{"compound": "tetragonal calcium tin zinc selenide CaSn2ZnSe4", "space_group": "P4mm", "method": "SCAN", "electronic DOS in a window of about ±0.2 eV centered on the Fermi energy [states/eV per atom]": 0.188}
{"compound": "rhombohedral SSeW", "space_group": "R3m", "method": "LDA", "ΔH_f [eV/atom]": -0.80}
{"compound": "tetragonal potassium indium telluride KInTe2", "space_group": "I4/mcm", "system": "under biaxial strain of +1.5% in the (110) plane", "method": "GGA-PBE", "ε_⊥ (normal to the (110) plane) [%]": -0.805}
{"compound": "monoclinic Ge3N8Si2Sn", "space_group": "Pm", "system": "(001) plane strained biaxially by +3.6%, remaining dimensions unchanged", "method": "r²SCAN", "avg. NN distance r_NN [Å]": 1.826, "minimum distance from Sn to its nearest neighbors [Å]": 1.965, "longest Sn–neighbour distance in the first coordination sphere [Å]": 2.030}
{"compound": "rhombohedral GeSi6Sn", "space_group": "R3m", "system": "under 1 GPa pressure", "method": "HSE", "calculated energy band gap [eV]": 0.82}
{"compound": "orthorhombic ClIIn2", "space_group": "Amm2", "system": "under biaxial strain of +2.4% in the (001) plane", "method": "HSE", "calculated smallest valence-to-conduction band gap at the same k-point [eV]": 1.816}
{"compound": "WMoN", "space_group": "P2/m", "system": "+3% shear strain between [010] and [100]", "method": "r²SCAN", "avg. NN distance r_NN [Å]": 2.147, "minimum distance from W to its nearest neighbors [Å]": 2.138, "longest W–neighbour distance in the first coordination sphere [Å]": 2.156}
{"compound": "antifluorite sodium telluride", "method": "GGA-PBEsol", "calculated energy band gap [eV]": 2.01}
{"compound": "WMo2", "space_group": "P-3m1", "system": "-0.5% biaxial strain in the (0001) plane", "method": "r²SCAN", "remark": "without LO-TO splitting", "highest optical phonon frequency at Γ [1/cm]": 246}
{"compound": "CdI2-type hafnium disulfide", "method": "HSE", "calculated smallest valence-to-conduction band gap at the same k-point [eV]": 2.768}
{"compound": "monoclinic Na6ZnSn2 intermetallic", "space_group": "C2/m", "method": "PET-OMat-S (machine-learned potential)", "mean atomic volume [A^3/atom]": 29.0, "observed": "volume 28.26 Å³/atom (293 K, diffraction)"}
{"compound": "D022 niobium trialuminide", "method": "GGA-PBEsol", "mean atomic volume [A^3/atom]": 15.6}